When Zr2ThB6 (#191) is calculated with r2SCAN, the calculated electronic band gap is 0.00 eV.
We ran HSE06 on M-TaSmO4 (remark: 4f levels left out) and found that its calculated electronic band gap is 5.71 eV. As measured, it has an optical gap of 3.68 eV (diffuse reflectance).
When K2NbO3(OH) (Pc) is calculated with r2SCAN, the calculated electronic band gap is 2.41 eV.
We ran rev-vdW-DF2 on SbI2F (#44) and found that its calculated electronic band gap is 1.98 eV.
We ran r2SCAN on BaCa3Pt (Pm-3m) and found that its calculated electronic band gap is 0.00 eV.
We ran HSE06 on NbO2Cl (Ama2) and found that its calculated electronic band gap is 3.61 eV.
When Pb3MgNb2O9 (C2/m) is calculated with HSE06, the calculated electronic band gap is 3.31 eV. When Pb3MgNb2O9 (alloy, Pm-3m) is measured, the band gap is 3.41 eV (spectroscopic ellipsometry).
We ran HSE06 on rhombohedral AgBiSe2 (R-3m) and found that its calculated electronic band gap is 0.70 eV. Experiment gives AgBiSe2 (P-3m1) a band gap of 0.6 eV (at an unstated temperature).
When Na4WO5 (P-1) is calculated with HSE06, the calculated electronic band gap is 5.06 eV.
We ran HSE06 on ThCa2P2Br2 (#166) and found that its calculated electronic band gap is 1.72 eV.
We ran HSE06 on ZrRaS3 (#221) and found that its calculated electronic band gap is 1.28 eV.
When PbI4 (#139) is calculated with HSE06, the calculated electronic band gap is 0.00 eV.
We ran r²SCAN+D4 on TeIBr (#4) and found that its calculated electronic band gap is 0.96 eV.
We ran r2SCAN on Al2Mn (#139) and found that its calculated electronic band gap is 0.00 eV.
We ran r2SCAN on BaPd2Cd2 (P4/nmm) and found that its calculated electronic band gap is 0.00 eV.
When Mo3Se2S4 (#38) is calculated with HSE06, the calculated electronic band gap is 1.79 eV.
When PtCu (P4/mmm) is calculated with r2SCAN, the calculated electronic band gap is 0.00 eV.
When Ti2Ag2P2S11 (#62) is calculated with HSE06, the calculated electronic band gap is 1.59 eV.
When SnCs2GeBr6 (#11) is calculated with HSE06, the calculated electronic band gap is 3.95 eV. When SnCs2GeBr6 (alloy, Pm-3m) is measured, the band gap is 1.9 eV (diffuse reflectance).
When NiNa2As2 (#63) is calculated with HSE06 with spin-orbit coupling, the calculated electronic band gap is 0.68 eV.
We ran HSE06 on Al2SrSe4 (#66) and found that its calculated electronic band gap is 4.04 eV.
When RhKO2 (#166) is calculated with DD-r²SCANH with spin-orbit coupling, the calculated electronic band gap is 3.51 eV.
We ran r²SCAN+U on WMnLi2O6 (#146) and found that its calculated electronic band gap is 1.79 eV.
When PdK2Cl4 (#123) is calculated with HSE06, the calculated electronic band gap is 3.23 eV. Measurements on it find an optical gap of 1.83 eV (single crystal, 8 K, optical absorption).
When LaBi2O4I (P4/mmm) is calculated with G0W0 with spin-orbit coupling, the calculated electronic band gap is 2.03 eV.
When Wadsley–Roth Nb2TiO7 is calculated with r2SCAN, the calculated electronic band gap is 2.08 eV.
When GaSr6Ge (#38) is calculated with r2SCAN, the calculated electronic band gap is 0.00 eV.
When Bi3LiO4Cl2 (#38) is calculated with r²SCAN+rVV10, the calculated electronic band gap is 3.02 eV.
We ran HSE06 on AuI (#138) and found that its calculated electronic band gap is 2.20 eV.
When ZrRb2S3 (#63) is calculated with an optimally tuned hybrid with spin-orbit coupling, the calculated electronic band gap is 3.49 eV.
When CuBiO2 (#11) is calculated with HSE06, the calculated electronic band gap is 1.89 eV.
When KNa2Au3H9 (I4/mmm) is calculated with HSE06, the calculated electronic band gap is 1.16 eV.